First-principles data

According to DFT (PBEsol), the thortveitite-type Sc₂Si₂O₇ (110) surface (5.1 Å thin film) has a valence band maximum below the vacuum level of 6.99 eV.

According to DFT (PBEsol), the ordered Sn₀.₂₅Si₀.₂₅Ge₀.₅ (112̄0) surface (R3m) (H-capped slab of thickness 4.1 Å) has a valence band maximum below the vacuum level of 4.94 eV.

According to DFT (PBEsol), the (001) surface of monoclinic ZrO2 (P21/c) (5.3 Å film) (remark: doubtful: a label or description may not fit the structure that was computed) has a valence band maximum below the vacuum level of 7.09 eV.

According to DFT (LDA), the (11-20) surface of MgCdZnO3 (P3m1) (6.3 Å film) has a valence band maximum below the vacuum level of 5.55 eV.

At the RPBE level, the (11-20) surface of MgCd2O3 (P3m1) (3.4 Å film) shows a valence band maximum below the vacuum level of 5.46 eV.

At the rev-vdW-DF2 level, an atomically thin sheet of 2H-WS₂ (5-layer stack) shows a valence band maximum below the vacuum level of 5.36 eV. Measurements on WS2 (R3m) find an ionisation energy of 5.74 eV (film, 1 layer).

At the HSE06@PBE level, the CuPt-ordered Al₀.₅Ga₀.₅As (112̄0) surface (4.0 Å thin film) shows a valence band maximum below the vacuum level of 5.82 eV.

At the DFT (PBEsol) level, the wurtzite InN (101̄0) surface (9.2 Å thin film) shows a valence band maximum below the vacuum level of 5.19 eV.